DFT-LDA run on tetragonal barium hydride iodide (BaHI) (P4/nmm), +3.38% shear strain between [100] and [001] (remark: without LO-TO splitting) finished: ω_max(Γ) = 822 cm^-1
EAM (force field) run on hcp gold, +3.6% shear strain between [1-100] and [0001] (remark: without LO-TO splitting) finished: ω_max(Γ) = 114 cm^-1
MACE-MPA-0 (machine-learned potential) run on Zr2MnCoSe2 (R3m) (remark: without LO-TO splitting) finished: ω_max(Γ) = 250 cm^-1
PET-MAD-S 1.6 (machine-learned potential) run on tetragonal MgCaCl4 (P4/mmm) (remark: without LO-TO splitting) finished: ω_max(Γ) = 254 cm^-1
r2SCAN meta-GGA run on hexagonal zinc sulphide (ZnS) (P63/mmc) (remark: without LO-TO splitting) finished: ω_max(Γ) = 303 cm^-1; vs observed: ZnS (F-43m): highest zone-centre phonon = 277 cm⁻¹ (Raman scattering at room temperature)
MACE-MPA-0 (machine-learned potential) run on tetragonal PbRuSr2O6 (I4/m) (remark: without LO-TO splitting) finished: ω_max(Γ) = 470 cm^-1
DFT (PBEsol) run on chalcopyrite AGSe, -3.6% biaxial strain in the (001) plane, other dimensions held (remark: without LO-TO splitting) finished: ω_max(Γ) = 268 cm^-1; vs observed: unstrained AgGaSe2 (I-42d): highest zone-centre phonon = 254.8 cm⁻¹ (Raman scattering)
MACE-MPA-0 (machine-learned potential) run on monoclinic ordered Ga0.875Al0.125Sb0.375As0.625 (Cm) (remark: without LO-TO splitting) finished: ω_max(Γ) = 313 cm^-1
DFT-LDA run on RuCuAl2 (P4/mmm) (remark: without LO-TO splitting) finished: ω_max(Γ) = 420 cm^-1
DFT (PBEsol) run on trigonal ordered CuIn0.5Al0.5O2 (P-3m1) (remark: without LO-TO splitting) finished: ω_max(Γ) = 747 cm^-1
PBE+D3(BJ) run on monoclinic Zn2SO4 (P2/c) (remark: without LO-TO splitting) finished: ω_max(Γ) = 1105 cm^-1
PET-OMat-S+D3(BJ) (machine-learned potential) run on trigonal ordered TiSnS3.5Se0.5 (P3m1) (remark: without LO-TO splitting) finished: ω_max(Γ) = 378 cm^-1
DFT-LDA run on tetragonal lithium fluoride (LiF) (I4/mmm) (remark: without LO-TO splitting) finished: ω_max(Γ) = 490 cm^-1; vs observed: LiF (Fm-3m): highest zone-centre phonon = 305.2 cm⁻¹
PET-OMAD-S+D3(BJ) (machine-learned potential) run on trigonal Zn2MgS2Se (P3m1) (remark: without LO-TO splitting) finished: ω_max(Γ) = 371 cm^-1
DFT (PBE) run on MgZnO2 (R-3m), -1.6% biaxial strain in the (0001) plane (remark: without LO-TO splitting) finished: ω_max(Γ) = 536 cm^-1
DFT (PBEsol) run on cadmium chloride (CdCl2), two-dimensional crystal (remark: without LO-TO splitting) finished: ω_max(Γ) = 233 cm^-1